- hexagonal CdTe(10-10) surface, 16.2 Å film: HSE06@PBE computed band gap 1.7 eV [measured: CdTe (P63mc): band gap 1.47 eV (film, UV-Vis absorption)]
- orthorhombic AgCuS(010) surface in Cmcm, 10.1 Å film: GGA-PBEsol ionization potential 4.9 eV
- tetragonal NiCoPtAl3 in P4mm: GGA-PBE computed band gap 0.0 eV
- hexagonal BiPd(11-20) surface in P63/mmc, 13.0 Å film: PW91 density of states within about 0.2 eV of the Fermi level 0.572 states/eV per atom
- Zn4Te3Se in Amm2: LDA energy of formation -0.3 eV per atom
- monoclinic Sn2TeSe3 in C2/m: PBE+D3(BJ) density of states within about 0.4 eV of the Fermi level 0.260 states/eV per atom
- C49-TiSi2(001) surface, 5.4 Å film: GGA-PBE surface energy 1.7 J/m²
- monoclinic Y2Sc5N7 in C2/m: PET-MAD-S 1.6+D3(BJ) (machine-learned potential) shear modulus (Hill average) 151.1 GPa, Young's modulus (Hill average) 353.5 GPa, Poisson's ratio (Hill average) 0.170, longitudinal speed of sound in a polycrystal 8.802 km/s, transverse speed of sound in a polycrystal 5.551 km/s, elastic Debye temperature 791.9 K
- rhombohedral Ga3AlPAs3(11-20) surface in R3m, 4.0 Å film: LDA (remark: doubtful: it includes the strain energy of another functional's geometry) surface energy 0.7 J/m²
- MgGeO2 in Pnma: PBE0@PBE computed band gap 2.6 eV
- tetragonal Zr2Al(101) surface in I4/mcm, 4.2 Å film: GGA-PBE work function 3.8 eV
- hexagonal TaSSe in P63mc, freestanding sheet, 2 layers: LDA density of states within about 0.2 eV of the Fermi level 0.783 states/eV per atom
- 1H-CaAlSi(11-20) surface, 6.3 Å film: GGA-PBE density of states within about 0.2 eV of the Fermi level 0.528 states/eV per atom
- hexagonal ZrBeSi in P63/mmc, point defect Vac_Si^{0}, 24-atom cell: GGA-PBE (remark: doubtful: a missing or small moment may come from starting with too little spin, or none) net spin moment of the cell 0.000 μB, largest spin moment on one atom 0.000 μB
- trigonal NiCo2Si6 in P-3m1: SevenNet-l3i5 (machine-learned potential) volume 13 Å³ per atom
- trigonal Co2Ag in P-3m1, point defect Au_Co, 5.56% Au: GGA-PBE density of states within about 0.4 eV of the Fermi level 0.912 states/eV per atom, spin polarisation near the Fermi level -65.33 %, net spin moment of the cell 29.11 μB, largest spin moment on one atom 1.776 μB
- InP(110) surface, 8.3 Å film: GGA-PBE (remark: doubtful: it includes the strain energy of another functional's geometry) surface energy 0.6 J/m² [measured: surface energy 0.86 J/m² ((110) face, fracture surface energy)]
- monoclinic NiAg2Cu3(100) surface in C2/m, 4.0 Å film: PET-OMat-S (machine-learned potential) surface energy 1.2 J/m²
- hexagonal TiSSe in P63mc, freestanding sheet, 1 layer: LDA computed band gap 0.0 eV
- orthorhombic TiNbB2 in Amm2: LDA density of states within about 0.4 eV of the Fermi level 0.425 states/eV per atom
- zinc-blende BSb: PET-OMAD-S (machine-learned potential) volume 18 Å³ per atom
- tetragonal Pb3ZrTi2O9 in P4mm, point defect Vac_O^{0} (site 1 of 6), 30-atom cell: GGA-PBE mean outward shift of the defect site's first shell of neighbours 0.011 Å, largest shift of a host atom 0.202 Å
- cubic CdHg3Te4 in P-43m, point defect As_Te, 12.5% As: HSEsol computed gap between filled and empty levels 0.000 eV
- Li2TaSbO6 in R3, neutral Li vacancy (site 1 of 2), 40-atom cell: GGA-PBEsol net spin moment of the cell 0.994 μB, largest spin moment on one atom 0.060 μB